First-principles data

hexagonal TaB₂, under an applied pressure of 9 GPa
functional: DFT-PBE
remark: without LO-TO splitting
top optical phonon: 826 cm⁻¹

Rb₃As (space group P6₃/mmc)
functional: DFT-PBEsol
remark: without LO-TO splitting
top optical phonon: 100 cm⁻¹

Ru₂CuAl (space group I4̄m2)
functional: DFT-PBEsol
remark: without LO-TO splitting
top optical phonon: 303 cm⁻¹

ZrWC2 (space group P-6m2)
functional: DFT (r2SCAN)
remark: without LO-TO splitting
top optical phonon: 740 cm⁻¹

HfZr3N4 (space group P4/mmm)
functional: DFT (r2SCAN)
remark: without LO-TO splitting
top optical phonon: 509 cm⁻¹

rocksalt SrS, [111] axis strained uniaxially by +1.2%
functional: DFT-PBEsol
remark: without LO-TO splitting
top optical phonon: 184 cm⁻¹
observed: unstrained SrS (NaCl type, Fm-3m): zone-centre TO phonon = 194 cm⁻¹

PtCuAl₂ (space group P3m1)
functional: PET-MAD-S 1.6 (machine-learned potential)
remark: without LO-TO splitting
top optical phonon: 379 cm⁻¹

B₂AsSb (space group P4̄m2), +3.6% equibiaxial strain in (001)
functional: PET-MAD-S 1.6 (machine-learned potential)
remark: without LO-TO splitting
top optical phonon: 659 cm⁻¹

Ga3AlSb4 (space group P-4m2)
functional: DFT-PBEsol
remark: without LO-TO splitting
top optical phonon: 329 cm⁻¹

NbSiC₂ (space group P3m1)
functional: PET-OMat-S (machine-learned potential)
remark: without LO-TO splitting
top optical phonon: 705 cm⁻¹

rock-salt CaSe (space group Fm-3m)
functional: DFT-PBEsol
remark: without LO-TO splitting
top optical phonon: 182 cm⁻¹
observed: highest zone-centre phonon = 168 cm⁻¹ (single crystal, infrared reflection)

Ta3NbC4 (space group Cmmm)
functional: DFT (r2SCAN)
remark: without LO-TO splitting
top optical phonon: 671 cm⁻¹

Sr2N (space group R-3m)
functional: DFT-PBEsol
remark: without LO-TO splitting
top optical phonon: 359 cm⁻¹

wurtzite BP
functional: vdW-DF-cx
remark: without LO-TO splitting
top optical phonon: 814 cm⁻¹
observed: BP (zinc blende, F-43m): highest zone-centre phonon = 794 cm⁻¹ (300 K, Raman scattering)

RuNiGe₂ (space group P4/mmm)
functional: DFT-PBEsol
remark: without LO-TO splitting
top optical phonon: 258 cm⁻¹

RuNbN2 (space group P-6m2)
functional: DFT (r2SCAN)
remark: without LO-TO splitting
top optical phonon: 539 cm⁻¹

TiPtSi (space group F4̄3m)
functional: PET-OMAD-S (machine-learned potential)
remark: without LO-TO splitting
top optical phonon: 301 cm⁻¹

hexagonal close-packed Os
functional: PET-OMAD-S (machine-learned potential)
remark: without LO-TO splitting
top optical phonon: 225 cm⁻¹

TiRu₂ (space group Cmmm)
functional: DFT-PBEsol
remark: without LO-TO splitting
top optical phonon: 249 cm⁻¹

AlB2-type TiB₂ (space group P6/mmm), under an applied pressure of 7.5 GPa
functional: DFT-PBEsol
remark: without LO-TO splitting
top optical phonon: 934 cm⁻¹

ZrSiC2 (space group R3m)
functional: MACE-MPA-0 (machine-learned potential)
remark: without LO-TO splitting
top optical phonon: 657 cm⁻¹

L12 ScAl₃, under an applied pressure of 2.5 GPa
functional: PET-MAD-S 1.6 (machine-learned potential)
remark: without LO-TO splitting
top optical phonon: 354 cm⁻¹

D022 VAl₃, [110] axis strained uniaxially by -2.4%
functional: DFT-PBEsol
remark: without LO-TO splitting
top optical phonon: 435 cm⁻¹

TaMo₃ (space group P4/mmm)
functional: PET-OMAD-S (machine-learned potential)
remark: without LO-TO splitting
top optical phonon: 246 cm⁻¹